When Rh3 Sn1 (#139) is calculated with PBE, the net spin moment is 0.00 Bohr magnetons per atom.
When titanium monoselenide (#62) is calculated with PBE, the net spin moment is 0.00 Bohr magnetons per atom.
We ran r2SCANh on MgZn2AsP (P3m1) and found that its theoretical electronic band gap is 1.10 eV.
We ran r2SCAN on Mg1 Sn1 Ti2 (#131) and found that its D_calc is 5.27 g/cm3, its formation energy ΔE_cp relative to the most competing phases is 98 meV/atom, its cohesive energy (E_coh) is 3.78 eV atom⁻¹ and its total density of states (TDOS) at E_F is 0.77 per eV per atom.
When I1 Mo1 Se1 (#216) is calculated with r2SCAN, the theoretical direct gap E_g^dir is 1.18 eV.
When Cs1 Fe1 P2 Zn1 (#14) is calculated with r2SCAN+rVV10, the max. atomic moment is 3.03 μB, the magnetisation μ_0M is 0.00 T and the ferromagnetic stabilization energy relative to the lowest competing magnetic order is -447 meV per magnetic atom.
We ran r2SCAN+rVV10 on Al2 Ba1 Po4 (#125) and found that its net spin moment is 0.00 Bohr magnetons per atom.
When LiV2F6 (P42nm) is calculated with PBE+U, the E_form is -3.18 eV atom⁻¹.
We ran PBE on magnesium molybdate (#216) and found that its D_calc is 1.92 g/cm3, its formation energy ΔE_cp relative to the most competing phases is -23 meV/atom and its cohesive energy (E_coh) is 5.71 eV atom⁻¹.
We ran r2SCAN+U on CuFeOF3 (C2) and found that its D_calc is 4.75 g/cm3 and its formation energy ΔE_cp relative to the most competing phases is 57 meV/atom.
We ran r2SCAN+rVV10 on Fe2 Li1 O6 Ru1 (#146) and found that its net spin moment is 0.70 Bohr magnetons per atom.
When Hf3 Os5 Sc4 (#123) is calculated with r2SCAN, the E_form is -0.51 eV atom⁻¹.
When C4 Hf3 Pb2 Zr2 (#166) is calculated with r2SCAN, the net spin moment is 0.00 Bohr magnetons per atom.
We ran HSEsol on Si1 Te4 Zn2 (#82) and found that its net spin moment is 0.00 Bohr magnetons per atom.
When Li1 Te2 Y1 (#11) is calculated with PBE, the atomic volume is 30.9 Å³ per atom.
We ran a learned potential, on a structure that the potential relaxed and DFT didn't on In1 Li3 O3 (#1) and found that its volume after relaxation with a machine-learning interatomic potential instead of DFT is 9.68 Å³ per atom, its E_f (MLIP energy and geometry, not DFT-relaxed) is -2.048 eV atom⁻¹ and its ML-potential decomposition energy (negative if stable, structure relaxed by the potential and not by DFT) is 9 meV/atom. Experimentally, In1 Li3 O3 (P-3c1) has a volume of 9.91 Å³/atom (diffraction).
When Cl3 S2 (#2) is calculated with r2SCAN+D4, the E_form is -0.23 eV atom⁻¹.
We ran PBE on F3 Ge1 Rb1 (#160) and found that its atomic volume is 21.1 Å³ per atom.
When Ti2VO6 (C2/m) is calculated with r2SCAN+U+rVV10, the net spin moment is 0.00 Bohr magnetons per atom.
When Ba1 N3 U1 (#221) is calculated with PBE, the E_form is -0.99 eV atom⁻¹.
We ran r2SCAN on Bi1 F4 Rb1 (#123) and found that its D_calc is 5.86 g/cm3 and its cohesive energy (E_coh) is 3.84 eV atom⁻¹. In experiments on Bi1 F4 Rb1 (Fm-3m), the density is 6.3 g/cm³.
We ran r2SCAN on Ba2 Ca1 O8 P2 (#12) and found that its D_calc is 3.90 g/cm3, its formation energy ΔE_cp relative to the most competing phases is 49 meV/atom and its cohesive energy (E_coh) is 5.84 eV atom⁻¹.
When Hg3 Mg1 Na2 Tl3 (#193) is calculated with r2SCAN, the net spin moment is 0.00 Bohr magnetons per atom.
When Ag4 Te4 Ti1 (#121) is calculated with r2SCAN+rVV10, the atomic volume is 28.8 Å³ per atom.